Simulation summary

At the r2SCAN meta-GGA level, Co₃Mo₂Nb₂NiSi₄ [P1] shows a density ρ of 8.06 g cm⁻³, an energy relative to competing phases of 37 meV/atom, a cohesive energy per atom of 5.68 eV per atom and a DOS at the Fermi level of 0.61 per eV per atom.
At the r2SCAN+rVV10 level, LiRhCdSn [F-43m] shows a net magnetization of 0.00 μ_B/atom.
According to r2SCAN+rVV10, GeInTe₂ [R3̄m] has a mean atomic volume of 27.8 Å³/atom.
According to r2SCAN meta-GGA, the (10-2) surface of PbSiO3 [P2/c] has a specific surface energy of 0.63 J/m2.
At the r2SCAN meta-GGA level, Li4Ca3Si2N6 [C2/c] shows an ε_elec from r2SCAN of 4.64.
At the r2SCAN meta-GGA level, In₇Ir₈K₁₅O₃₀ [C2/m] shows a net magnetization of 0.00 μ_B/atom.
According to r2SCAN meta-GGA, Hf₃N₆Si₂ [P6₃/mmc] has a shear modulus G of 171 GPa and a Young modulus of 424 GPa.
According to a learned potential, on slabs that it relaxed and DFT didn't, AgZn2GaSe4 [I-42m] (face: (1 1 2)) has a weighted surface energy ⟨γ⟩ from the Wulff construction (slabs optimised with an ML potential, not with DFT) of 0.53 J/m2, a percentage area of the dominant form in the equilibrium habit, from slabs optimised with a machine-learned interatomic potential and not DFT of 56 %, a flatness of the equilibrium crystal shape from slabs relaxed with a machine-learning potential rather than DFT of 1.01, an elongation of the equilibrium crystal shape from slabs relaxed with a machine-learned potential rather than DFT of 1, a sphericity of the equilibrium crystal shape from slabs relaxed with a machine-learning potential rather than DFT of 0.92 and a relative area of the {112} form in the equilibrium morphology (slabs optimised with a machine-learning force field, not by DFT) of 0.00 %.
At the HSE06 with spin-orbit coupling level, BiLuO₄ [P2/c] shows a ΔEg (smallest vertical gap minus band gap, HSE06 with SOC) of 0.05 eV and a HSE06 band gap reduction due to spin-orbit coupling of -0.04 eV.
According to r2SCAN meta-GGA, CaSc2O [P4/nmm] has a site magnetic moment (max.) of 0.64 μB, a spontaneous magnetization of 0.00 T, a magnitude of the spin polarisation P at the Fermi energy of 0.00 % and a lowest energy among non-FM spin configurations, referenced to FM of -26.5 meV per magnetic atom.
At the r2SCAN meta-GGA level, Bi₂Ca₄O₉ [P3̄c1] shows an E_form of -2.25 eV per atom.
At the r2SCAN meta-GGA level, zinc metaarsenite [P4₂/mbc] shows an incompressibility of 59 GPa.
At the r2SCAN meta-GGA level, the (0001) surface of Hf4Sn2N3 [P-3m1] shows a work function of 4.95 eV.
According to r2SCAN meta-GGA, a (3 0 1)-oriented IrOsY surface [Imma] has a work function of 3.58 eV.
According to r2SCAN meta-GGA, kagome iron monostannide has a density ρ of 7.90 g cm⁻³, an energy relative to competing phases of 72 meV/atom, a cohesive energy per atom of 3.87 eV per atom and a DOS at the Fermi level of 0.45 per eV per atom.
At the HSE06 hybrid DFT level, O₆RbTi₂Y [P4/mmm] shows a calculated band gap of 4.29 eV.
At the HSE06+D3 level, WSbAsSe2 [Pca21] shows an E_form of -0.32 eV per atom.
At the r2SCAN meta-GGA level, Ca₂HfO₆Si [P2₁/c] shows an incompressibility of 204 GPa.
According to DFT (PBEsol), Ir₁₆Si₉ [Fm3̄m] has a shear modulus G of 89 GPa and a Young modulus of 242 GPa.
At the r2SCAN meta-GGA level, Al₂In₂N₃Ti₆ [R3̄m] shows an E_form of -1.12 eV per atom.
At the r2SCAN meta-GGA level, LiBO2 [P21/c] shows a mean atomic volume of 9.2 Å³/atom. Experimentally, it has a volume of 9.26 Å³/atom (diffraction).
At the r2SCAN+rVV10 level, CaInMgSe₈Y₃ [Pmn2₁] shows a net magnetization of 0.00 μ_B/atom.
At the G₀W₀@r2SCAN, with the vacuum from r2SCAN level, the (102) surface of Li2Ba4OF8 [P4/mmm] (remark: the crystal distorts in a learned potential) shows a G0W0 ionization potential of the most stable surface of 5.01 eV and a G0W0 electron affinity of -0.50 eV.
At the r2SCAN meta-GGA level, Ni₂Sc₃Zr₃ [Cm] shows a shear modulus G of 34 GPa and a Young modulus of 89 GPa.